First-principles data

## Os3ReNb4 (Im-3m)
GGA-PBE results
density: 14.44 g/cm³
energy above competing phases: 66 meV/atom
cohesive energy: 7.79 eV/atom
states at Fermi level: 0.95 per eV per atom

## Rb2Sb4S7 (P2_1/c)
r2SCAN+rVV10 results
energy of formation: -0.7 eV per atom

## GaRbH2 (Pnma)
r²SCAN results
calculated band gap: 1.8 eV

## Cu5LuS4 (R3m)
HSE results
calculated least direct gap: 1.32 eV
density: 6.23 g/cm³
energy above competing phases: 35 meV/atom
observed: Cu5LuS4 (hexagonal Cu5RTe4 type): density 5.77 g/cm³ (direct density measurement)

## TiLi2O3 (Cmc2_1)
r²SCAN results
energy of formation: -2.8 eV per atom
observed: TiLi2O3 (C2/c): formation enthalpy -1670.7 kJ/mol, or -2.8859 eV/atom (298.15 K)

## C5H7S2Cl (C2/c)
r2SCAN+D4 results
density: 1.49 g/cm³
energy above competing phases: 95 meV/atom

## FeSm3O6 (Cmc2_1)
r2SCAN+U results
density: 6.99 g/cm³
energy above competing phases: 9 meV/atom

## FeKF4 (I4_1/a)
r2SCAN+U results
volume: 16 Å³ per atom
observed: FeKF4 (Pmn21): volume 15.11 Å³/atom (diffraction)